PET-OMAD-S (machine-learned potential) predicts that LiCuSb (space group P63mc) has a formation energy of -0.29 eV/atom.

GGA-PBE gives hexagonal GeO<sub>2</sub> (remark: doubtful) a hole mass (harmonic mean over directions) of 4.342 m_e.

Experiment gives unstrained CsMgCl3 (P63/mmc) a band gap of 8.5 eV. GGA-PBE predicts that hexagonal CsMgCl<sub>3</sub> (space group #194) ((0001) biaxial strain, ε = -1.2%) has a calculated smallest direct gap of 5.175 eV.

GGA-PBEsol predicts that Pb<sub>3</sub>Ge<sub>5</sub> (space group #21) has a formation energy of 0.19 eV/atom.